We ran revTPSS on calcium indium telluride (CaIn2Te4) in I422 (under biaxial strain of -4.5% in the (001) plane) and found that its m_e* is 0.28 mₑ.
We ran DFT (PBEsol) on titanium gallium oxide (Ti6Ga2O) in Fm-3m and found that its Hill shear modulus is 56.81 GPa, its VRH-averaged elastic modulus E is 151.2 GPa, its single-crystal elastic constant C11 is 183.0 GPa, its single-crystal elastic constant C12 is 131.7 GPa, its single-crystal elastic constant C44 is 96.03 GPa and its Poisson's ratio (Hill) is 0.331.
When P3-type VNaS2 (uniaxially strained by +2% along [11-20], zero transverse strain) is calculated with r2SCAN meta-GGA (remark: not the ground state), the degree of spin polarisation around E_F is 100 %.
When α-yttrium pyrosilicate (+0.5% uniaxial strain parallel to [001]) is calculated with B3PW91, the calculated band-gap energy is 6.85 eV.
When manganese iron arsenide (Mn2FeAs) in F-43m (under biaxial strain of +3% in the (110) plane) is calculated with BEEF-vdW (remark: doubtful), the total magnetic moment per atom is 0.75 μB/atom.
When CaLaAuGa in P-43m is calculated with PET-OMat-S (machine-learned potential), the cell volume per atom is 26.0 A^3/atom.
We ran DFT (PBEsol) on Pb2ScBiO6 in R-3 (+1.5% uniaxial strain along [0001], other dimensions held) and found that its calculated band-gap energy is 1.30 eV.
When In7Te10 in R32 (+1.5% biaxial strain in the (0001) plane) is calculated with r2SCANh, the calculated band-gap energy is 1.84 eV.
When Ca3GeO (Imma) at ambient pressure is measured, the band gap is 0.8 eV (powder, diffuse reflectance). When cubic antiperovskite Ca3GeO in Pm-3m (under 4 GPa) is calculated with B3LYP, the calculated minimum direct band gap is 0.936 eV and the 50th-percentile optical transition energy is 3.586 eV.
We ran r2SCAN meta-GGA on intermetallic Nb6FeBi2 in P-62m and found that its cell length a is 7.524 angstrom, its cell parameter along the c axis is 3.473 angstrom, its density ρ is 10.05 g/cc and its avg. NN distance r_NN is 2.705 angstrom.
When strontium calcium hafnium oxide (Sr3Ca3HfO8) in C2/m (+2% uniaxial strain parallel to [001]) is calculated with HSE06 hybrid DFT, the calculated band-gap energy is 5.39 eV.
We ran rev-vdW-DF2 on strontium magnesium chloride (Sr2MgCl6) in C2/m and found that its cell volume per atom is 24.8 A^3/atom.
We ran DFT (PBEsol) on intermetallic FePt3Ni8 in P2/m (under biaxial strain of -3% in the (100) plane) and found that its cell length a is 5.212 angstrom, its b is 3.498 angstrom, its cell parameter along the c axis is 8.074 angstrom, its density ρ is 13.49 g/cc, its avg. NN distance r_NN is 2.479 angstrom and its min. Pt–1NN distance is 2.479 angstrom.
We ran MS-PBEl on tantalum zirconium cobalt silicide (TaZrCoSi2) in C2/m (remark: doubtful: it includes the strain energy of another functional's geometry) and found that its formation energy per atom is -0.71 eV/atom.
As measured, unstrained CdSiO3 (P21/c) has a band gap of 5.1 eV (powder, 10 K, synchrotron UV-VUV luminescence excitation edge). When CdSiO3 in P21/c (+2% uniaxial strain along [010], other dimensions held) is calculated with HSEsol, the calculated minimum direct band gap is 4.285 eV.
When intermetallic Mg2Sc2Mn in I4/mmm is calculated with PET-OMat-S (machine-learned potential), the cell volume per atom is 20.5 A^3/atom.
When MnMg2IBr5 in Cm (AFM, alternating (110) planes) is calculated with r2SCAN+rVV10, the total magnetic moment per atom is 0.00 μB/atom.
We ran DFT (PBEsol) on potassium calcium mercury antimonide (KCaHgSb) in P-43m (at the lattice parameters of KBaHgSb) and found that its bulk modulus B is 13 GPa.
We ran optB88-vdW on potassium calcium titanium selenide (K2CaTiSe4) in P1 (remark: doubtful: it includes the strain energy of another functional's geometry) and found that its energy relative to the ordered P2/m structure is -18.73 meV/atom.
We ran HSE06 hybrid DFT on IrFeLaAsP in C222 and found that its cell volume per atom is 17.5 A^3/atom.
We ran rev-vdW-DF2 on silver tricyanomethanide in Ima2 and found that its strong-absorption onset (α = 10 μm⁻¹) is 3.554 eV, its 589 nm reflectivity is 12.97 %, its real part of the complex refractive index at 589 nm is 2.126, its imaginary refractive index (589 nm) is 0.000, its real part of the complex refractive index at 193 nm is 1.674 and its imaginary refractive index (193 nm) is 0.446.
When intermetallic Co5Cu2 in C2/m is calculated with DFT (PBEsol), the total magnetic moment per atom is 1.14 μB/atom.
When C12H12N2O2 in P-1 (under 3 GPa) is calculated with HSE06+D3, the calculated band-gap energy is 1.85 eV.
When Hf3MoCo2Ge3 in Amm2 is calculated with DFT (PBEsol), the cell volume per atom is 15.4 A^3/atom.
When C6H6Al2F2O4 in P-1 is calculated with HSE06+D3 (remark: doubtful), the direction-averaged hole mass m_h (harmonic mean) is 1.743 mₑ.
When silicon pyrophosphate in P6_3/m (under biaxial strain of -1% in the (0001) plane) is calculated with HSE06@PBE, the calculated minimum direct band gap is 8.204 eV.
We ran DFT (PBEsol) on intermetallic VFeIrNi in Pmmm (under biaxial strain of -0.5% in the (001) plane) (remark: doubtful) and found that its first-shell V bond distance (max.) is 2.579 angstrom and its relative change in the (001) interplanar spacing is 0.455 %.
When hafnium ruthenium germanide (HfRuGe) in Pnma (under biaxial strain of -0.5% in the (100) plane) is calculated with SevenNet-l3i5 (machine-learned potential), the cell volume per atom is 16.7 A^3/atom.
When intermetallic K2Cd in P6/mmm is calculated with HSE06 hybrid DFT, the calculated band-gap energy is 0.00 eV.
Measurements on HfTiO4 (orthorhombic, Pbcn) find an optical gap of 3.42 eV (film, as deposited, indirect allowed transition, XPS Hf:Ti 0.48:0.52, optical absorption). We ran PBE0 on HfTiO4 in P-4m2 (on the lattice of HfSnO4) and found that its calculated band-gap energy is 4.42 eV.
When niobium vanadium sulfide (NbVS4) in C2/m is calculated with DFT-LDA, the total magnetic moment per atom is 0.17 μB/atom.
When intermetallic Mn2Co3Al in P-3m1 is calculated with MACE-MPA-0 (machine-learned potential), the single-crystal elastic constant C44 is 89.77 GPa, the Poisson's ratio (Hill) is 0.253, the longitudinal sound speed in the polycrystalline material is 6.497 km s⁻¹, the polycrystalline shear wave velocity is 3.736 km s⁻¹ and the elastic-constant Debye temperature T_D is 543.4 K.